First-principles data

compound; space group; system; functional; remark; result; measured
PdTe5; C2/m, no. 12; +1% biaxial strain in the (001) plane; r²SCAN; -; "density of states within about 0.2 eV of the Fermi level 0.132 states/eV per atom; energy relative to the unstrained cell 0.864 meV/atom; mean in-plane stress, positive in tension 0.500 GPa"; -
ordered Mg0.5Cd0.5CoNiIn; P-4m2, no. 115; -; MS-PBEl; -; net moment 0.34 μB per atom; -
CaLaMg; I4mm, no. 107; -; GGA-PBEsol; -; volume 32.6 Å³ per atom; -
CaCr2S4; P2/m, no. 10; spins up-up-down; GGA-PBEsol; -; net moment 0.29 μB per atom; -
Be3Zn3S4Te2; P3m1, no. 156; +1.5% biaxial strain in the (0001) plane, other dimensions held; HSE; -; computed band gap 2.30 eV; -
Cr2TiTe2Se2; Cm, no. 8; -; HSE; -; net moment 1.14 μB per atom; -
ordered LaRhSi0.5Ge0.5N; Imma, no. 74; at 5 GPa; MACE-MPA-0 (machine-learned potential); -; volume 16.3 Å³ per atom; -
Sr2AsCl; R-3m, no. 166; -; BEEF-vdW; -; volume 32.6 Å³ per atom; -
BaPtN; P42/mmc; +6.75% shear strain between [100] and [001]; PET-OMAD-S (machine-learned potential); -; "energy relative to the unstrained cell 7.938 meV/atom; shear stress 1.872 GPa"; -
ordered AlP0.25As0.25Sb0.5; I-42m, no. 121; -; TASK; -; computed band gap 1.82 eV; -
Pb2MgSe3; Immm, no. 71; +3% biaxial strain in the (001) plane; EV93; -; mean electron mass 0.23 electron masses; -
La4Bi3Te; P2/c, no. 13; -; r2SCAN+SOC; -; density of states within about 0.4 eV of the Fermi level 0.364 states/eV per atom; -
Lu2SnTe; I-42d, no. 122; -; GGA-PBEsol; -; energy of formation -0.33 eV per atom; -
NbTiMoCo; P4mm, no. 99; -; GGA-PBEsol; -; "density of states within about 0.2 eV of the Fermi level 0.841 states/eV per atom; mean Fermi velocity 2.473 10⁵ m/s"; -
Ti2Mo; C2/m, no. 12; -; GGA-PBEsol; -; density of states within about 0.2 eV of the Fermi level 1.170 states/eV per atom; -
YPo; R-3m, no. 166; -; GGA-PBEsol; -; volume 30.6 Å³ per atom; YPo (Fm-3m): volume 30.53 Å³/atom (diffraction)
Nb3FeCu; Fmmm, no. 69; -2.25% biaxial strain in the (001) plane, other dimensions held; r²SCAN; -; "density of states within about 0.2 eV of the Fermi level 1.085 states/eV per atom; energy relative to the unstrained cell 18.73 meV/atom; mean in-plane stress, positive in tension -8.456 GPa"; -
GeH2I2; C2/m, no. 12; -; HSE; -; mean electron mass 0.33 electron masses; -
NaRb2Ag3BiSb; R3m, no. 160; -; r²SCAN; -; mean electron mass 0.29 electron masses; -
W2TaS2Se2Te2; P3m1, no. 156; -; r2SCAN+D3(BJ); -; volume 21.9 Å³ per atom; -
Au3Cu4In2; C2/m; -; HSE; -; density of states within about 0.2 eV of the Fermi level 0.238 states/eV per atom; -
In4Al3PAs6; R3m, no. 160; -; HSE; -; computed band gap 1.20 eV; -
CoPd5; R32, no. 155; -2% biaxial strain in the (0001) plane; TASK; -; computed band gap 0.00 eV; -
CdSnZn2O4; Imm2, no. 44; on the lattice of MgSnZn2O4; rev-vdW-DF2; -; computed band gap 0.96 eV; -
C10H8BrP3O2; P2_1/m, no. 11; -; rVV10; -; mean electron mass 2.26 electron masses; -
ZrHf2N; P4/nmm, no. 129; -; HSE; -; computed band gap 0.00 eV; -
Rh4InAl3; P4/mmm; -3% biaxial strain in the (001) plane; TASK; -; density of states within about 0.2 eV of the Fermi level 0.242 states/eV per atom; -
Ba2CaAu; Pmmn; -; PET-OMAD-S (machine-learned potential); -; volume 42.4 Å³ per atom; -
TaNb2VN4; Pmm2, no. 25; at 3 GPa; PET-MAD-S 1.6 (machine-learned potential); without LO-TO splitting; top optical phonon 753 cm⁻¹; -
FeCoB2; Amm2, no. 38; +3% biaxial strain in the (100) plane; GGA-PBEsol; -; "longest distance from Co to its first shell of neighbours 2.169 Å; strain normal to the (100) plane -3.070 %"; -
SiC; P-4m2; +1% biaxial strain in the (001) plane; MS2; -; "density of states within about 0.2 eV of the Fermi level 0.259 states/eV per atom; energy relative to the unstrained cell 1.630 meV/atom; mean in-plane stress, positive in tension 2.385 GPa"; -
C4H10F4SnS2; P21/c; -; GW (G₀W₀@r2SCAN); -; computed band gap 7.36 eV; -